Computed values

r²SCAN run on Si3O4 in Pbam finished: calculated band gap = 0.00 eV
LDA run on monoclinic Zn2OS in #8 finished: calculated band gap = 0.72 eV [measured: ZnO0.5S0.5 (alloy): band gap = 2.6 eV (films by pulsed laser deposition and ALD)]
HSE run on triclinic CuSnF6 in #2, -1.5% [010] uniaxial strain finished: calculated band gap = 4.31 eV
HSE run on WMo7 in Cmmm finished: calculated band gap = 0.00 eV
DD-r2SCANH run on K2CaZnSTe2 in Cm finished: calculated band gap = 3.66 eV
GGA-PBEsol run on RbIF6 in R-3, on the lattice of CsIF6 finished: calculated band gap = 4.08 eV
r2SCAN+rVV10 run on orthorhombic Ta5Al in #65 finished: calculated band gap = 0.00 eV
HISS run on Hg2Cl3I in Pmm2 finished: calculated band gap = 2.40 eV
GGA-PBEsol run on rhombohedral Na2CoSnI6 in #146 finished: calculated band gap = 0.00 eV
r²SCAN run on tetragonal LaTiAs in #129 finished: calculated band gap = 0.00 eV
SOGGA run on orthorhombic Cu2GeS3 in #44, [001] axis strained by +2.4%, remaining dimensions unchanged finished: calculated band gap = 0.00 eV [measured: unstrained Cu2GeS3 (Cc): band gap = 1.59 eV (exciton photoluminescence)]
HSEsol run on trigonal Cd2SnS2Te in #156, lattice fixed to that of Pb2SnS2Te finished: calculated band gap = 0.39 eV
MS2 run on anhydrite (CaSO4) in #63, -1.6% [100] uniaxial strain finished: calculated band gap = 6.63 eV
HSE run on orthorhombic RhPtAl2 in #47 finished: calculated band gap = 0.00 eV
HSE run on LaAgMoWO8 in I-4 finished: calculated band gap = 4.48 eV
rev-vdW-DF2 run on CoPtGe2Si2 in R-3m, on the lattice of CoNiGe2Si2 finished: calculated band gap = 0.00 eV
HSE run on rhombohedral CdAlF6 in #166, lattice fixed to that of CdTlF6 finished: calculated band gap = 0.00 eV
HSE12 run on tetragonal Sc8Si5C in #82 finished: calculated band gap = 0.00 eV
HSE run on NiCu2Si in I4/mmm finished: calculated band gap = 0.00 eV
evGW0@r2SCAN run on cubic MgTiRhTl in #216 finished: calculated band gap = 0.81 eV
optB88-vdW run on monoclinic Sc2InAlN4 in #12, -0.8% [100] uniaxial strain finished: calculated band gap = 1.57 eV
HSE run on tetragonal Sr2MgZnN in #123 finished: calculated band gap = 0.00 eV
HSE run on monoclinic Al4PAs3 in #6 finished: calculated band gap = 2.36 eV
rMS-RPBEl run on cubic CdO in #225 finished: calculated band gap = 0.00 eV [measured: optical gap = 2.5 eV]
LDA run on tetragonal Ti2Mo2Cu in #139 finished: calculated band gap = 0.00 eV
AM05+U+SOC run on hexagonal Ce2AuZnSi2 in #187 finished: calculated band gap = 0.00 eV
DD-RSH-CAM run on trigonal BaMgPH in #156 finished: calculated band gap = 2.68 eV
HSE06+D3(BJ) run on Zr2PS2 in C2/m finished: calculated band gap = 0.00 eV
HSE run on rhombohedral MgCN2 in #166, shear strain of +1.5% between the [11-20] and [1-100] directions finished: calculated band gap = 5.13 eV
HSE run on monoclinic LaLuTa2O8 in #5 finished: calculated band gap = 5.70 eV
PBE0 run on rhombohedral In3Al2P3As2 in #160, external pressure of 3 GPa finished: calculated band gap = 2.26 eV
PBE0-1/3 run on triclinic AuAsSe4 in #2 finished: calculated band gap = 2.70 eV